At the DD-RSH-CAM+SOC level, tetragonal Cs₃RbTe₂ [P4̄m2, tetragonal] (under biaxial strain of +0.75% in the (001) plane) shows a calculated smallest direct gap of 3.486 eV.
According to r2SCAN, rhombohedral CdZn₄S₃Te₂ [R3m, rhombohedral] (under biaxial strain of -0.75% in the (112̄0) plane) (remark: without LO-TO splitting) has a top optical phonon of 335 cm⁻¹.
According to PBEsol, rhombohedral CsZn₂BO₃Cl₂ [R32, rhombohedral] has a volume of 22.7 Å³ per atom.
At the HSE06 level, Li2NaInCl6 [R3] (remark: without LO-TO splitting) shows a top optical phonon of 279 cm⁻¹.
According to N12, PtNi4 [I4/m] (-4.5% uniaxial strain along [110], other dimensions held) has a net moment of 0.53 μB per atom.
According to PBEsol, tetragonal Nb₃Ru₄Ir [I4/mmm, tetragonal] has an energy of formation of -0.16 eV per atom.
According to HSEsol, pyrochlore Lu₂Ti₂O₇ [Fd3̄m, cubic] (under 3 GPa pressure) has a calculated band gap of 4.27 eV.
According to TASK, rhombohedral MoS₂ (-1% strain applied along the [11̄00] axis) has a calculated band gap of 1.34 eV.
According to N12, IrMnTe4 [P2/m] has a density of states within about 0.2 eV of the Fermi level of 0.541 states/eV per atom, a spin polarisation near the Fermi level of -9.80 % and a largest spin moment on one atom of 3.005 μB.
According to revTPSS, tetragonal Sn₂PbSSeTe [I4mm, tetragonal] has a volume of 28.3 Å³ per atom.
According to HSE06, tetragonal Ga₃BP₄ [P4̄m2, tetragonal] (under biaxial strain of +1.5% in the (001) plane) has a strain normal to the (001) plane of -1.092 %.
In experiments on GeO2 (rutile, P42/mnm) at ambient pressure, the band gap is 4.68 eV. At the DD-RSH-CAM level, orthorhombic GeO₂ [Ibam, orthorhombic] (under 6 GPa pressure) shows a calculated band gap of 6.69 eV.
According to AM05, Ni2Ge [Pmmn] has a density of states within about 0.2 eV of the Fermi level of 0.459 states/eV per atom.
At the HSE06 level, trigonal MnIr₃Al₂ [P3̄m1, trigonal] shows a calculated band gap of 0.00 eV.
According to HSE12s, orthorhombic BeMg₃Se₂Te₂ [Pmm2, orthorhombic] (remark: without LO-TO splitting) has a top optical phonon of 467 cm⁻¹.
At the PBEsol level, tetragonal MgAl₂Se₄ [I4̄2m, tetragonal] shows a shear modulus (Hill average) of 17.93 GPa, a Young's modulus (Hill average) of 46.57 GPa, an elastic constant C11 of 59.32 GPa, an elastic constant C12 of 46.06 GPa and an elastic constant C13 of 24.70 GPa.
In the lab, CaGeO3 (Pnma) shows a volume of 10.32 Å³/atom (diffraction). According to OFR2, cubic CaGeO₃ perovskite [Pm3̄m, cubic] has a volume of 10.5 Å³ per atom.
According to r2SCAN, CaRh2GaSi [I4mm] (at 10 GPa) has a lattice constant a of 4.063 Å, a lattice constant c of 9.781 Å, a density of 7.070 g/cm³, a mean distance to the nearest neighbour of 2.490 Å, a shortest distance from Rh to its first shell of neighbours of 2.306 Å and a longest distance from Rh to its first shell of neighbours of 2.434 Å.
At the PET-OMAD-S (machine-learned potential) level, trigonal Mg₃Hg₂ZnS₆ [P3m1, trigonal] shows an energy of formation of -0.90 eV per atom.
According to r²SCAN+D3(BJ), Ga4TeSeS2 [Cm] (+2% biaxial strain in the (100) plane) has a longest distance from Te to its first shell of neighbours of 2.641 Å and a strain normal to the (100) plane of -1.211 %.
According to PET-OMAD-S (machine-learned potential), tetragonal Ti₂GaSb₃ [P4̄m2, tetragonal] has a lowest optical phonon at the zone centre (negative if imaginary) of 83.45 cm⁻¹.
According to r2SCAN, monoclinic Ca₃WO₆ [C2/m, monoclinic] (-3% strain applied along the [100] axis) has a lattice constant a of 9.424 Å, a lattice constant b of 5.723 Å, a lattice constant c of 5.645 Å, a density of 5.166 g/cm³, a mean distance to the nearest neighbour of 2.035 Å and a shortest distance from O to its first shell of neighbours of 1.917 Å.
According to PET-OMat-S (machine-learned potential), orthorhombic Co₄Al₃Ge [Pmmm, orthorhombic] has a bulk modulus of 170 GPa.
According to r2SCAN, tetragonal BeScAlSe₄ [I4̄, tetragonal] (in the BeGaAlSe₄ lattice) has a static permittivity of 8.7.